DFT results

crystal	space group	system	functional	result	observed
TaSe₂	-	2D sheet, +3% uniaxial strain along a shortest lattice vector, other dimensions held	LDA	density of electronic states g(E) within roughly 0.2 eV on either side of the Fermi level 0.791 states/eV per atom; E_strained − E_unstrained 9.397 meV per atom; σ_2D (uniaxial, tensile positive) 2.894 N/m	-
ZrW2Mo	P2/m	-	SCAN	density of electronic states g(E) within roughly 0.2 eV on either side of the Fermi level 0.771 states/eV per atom; average Fermi velocity 4.970 10⁵ m/s	-
rhombohedral HfMoCN	R3m	-	r²SCAN	atomic volume 11.1 A^3/atom	-
hexagonal YFe₆GaGe₅	P6mm	-	PBE	unit-cell parameter a 5.092 Å; c 8.145 Å	-
HfTi3Si8	Amm2	-1% biaxial strain in the (100) plane	PET-OMat-S (machine-learned potential)	atomic volume 14.7 A^3/atom	-
monoclinic Sc₂Te₃	C2/c	+3% biaxial strain in the (001) plane	PBEsol	atomic volume 26.0 A^3/atom	unstrained Sc2Te3 (Fddd): volume = 29.41 Å³/atom (298 K, diffraction)
rhombohedral ScHO₂	R3̄m	-	rev-vdW-DF2	atomic volume 10.1 A^3/atom	-
trigonal CdHgSe₂	P3m1	-	PBEsol	D_calc 6.823 g/cm^3; average distance from each atom to its closest neighbor 2.647 Å; unit-cell parameter a 4.329 Å; c 7.061 Å; mean distance between the mercury site and the 4 closest atoms 2.657 Å	-
monoclinic HfZrGe₂O₈	C2/m	-	PBEsol	calculated E_g^dir 1.326 eV	-
rhombohedral InTe	R3m	on the lattice of InSe	r²SCAN+D3(BJ)	calculated band gap E_g 0.43 eV	unstrained InTe (I4/mcm): band gap = 0.22 eV (polycrystal, optical absorption)
monoclinic Hg₂ZnTe₃	C2	+1% uniaxial strain along [100], other dimensions held	PBE	E_strained − E_unstrained 0.423 meV per atom; uniaxial tensile stress (negative in compression) 0.449 GPa	-
Sb2Se3	Pnma	+0.75% biaxial strain in the (100) plane	PBE+D3(BJ)	CBM effective mass 0.17 mₑ	unstrained Sb2Se3 (Pnma): electron mass = 2.2 m_e
α-PbO	P4/nmm	-	HSE06	calculated band gap E_g 1.99 eV	band gap = 1.96 eV (α, direct)
monoclinic Li₂TaNbO₆	C2	-1% uniaxial strain along [001]	PBEsol	E_strained − E_unstrained 0.598 meV per atom; uniaxial tensile stress (negative in compression) -1.066 GPa	-
rhombohedral InGaS₂	R3m	-	PBE+D3(BJ)	enthalpy of formation -0.62 eV per atom	-
Cs5Cl3Br2	Cmmm	-	PBEsol	enthalpy of formation -1.95 eV per atom	-